First-principles data

compound	space group	experiment	theory	result
ScGaO3	P63cm	-	derived from DFT (r²SCAN)	band gap of the r2SCAN run from which G0W0 starts 3.93 eV
Pd5Se4	P21/c	-	r2SCAN meta-GGA	top edge of the filled d states -1.46 eV
CdZn2O3	Cmc21	-	HSE06 hybrid DFT	formation energy -1.37 eV per atom
CaPd3O4	Pm-3n	band gap 0.25 eV (cubic NaPt3O4-type, ceramic, transport measurements)	HSE06 hybrid DFT	calculated least direct gap 0.34 eV
AlSiP3	Pnma	-	AFQMC on cohesion (with the RPA's size correction)	cohesive energy by AFQMC 4.20 eV per atom; share of the cohesive energy that comes from correlation 49 %
ZnSnAsP	Cc	-	HSE06 hybrid DFT	calculated least direct gap 1.21 eV
Cu3Si(11-20) slab	P63/mmc	-	r2SCAN meta-GGA	work function 4.66 eV
CdAsP	I212121	-	r2SCAN meta-GGA	density 5.06 g/cm³; energy above competing phases 30 meV/atom; cohesive energy 2.59 eV/atom